[PBEsol] rhombohedral bismuth(III) selenide (R3̄c): calculated smallest direct gap = 1.018 eV; vs measured: Bi2Se3 (rhombohedral alpha, R-3m): band gap 0.35 eV
[PBEsol] orthorhombic ordered Mg₀.₆Zn₀.₄O (Immm), at p = 2 GPa: calculated smallest direct gap = 3.017 eV
[HSE06] triclinic ordered Mg₀.₂₅Zn₀.₇₅GeAs₂ (P1), at the lattice parameters of MgZn₃Si₄As₈: calculated smallest direct gap = 1.303 eV
[HSE06] orthorhombic Cu₂CdSnS₂Se₂ (Fmm2): calculated smallest direct gap = 0.858 eV
[HSE06] cubic zinc(II) oxide (Pm3̄n): calculated smallest direct gap = 2.702 eV; vs measured: ZnO (P63mc): band gap 3.2 eV (bulk)
[PBEsol] Tl2SCl4IBr (I4mm), on the lattice of Cs2SCl4IBr: calculated smallest direct gap = 1.599 eV
[DD-RSH-CAM] BaB2GeO6 (R-3), -0.75% uniaxial strain along [0001]: calculated smallest direct gap = 8.802 eV
[HSE06] orthorhombic MgAlGaO₄ (Imma): calculated smallest direct gap = 5.309 eV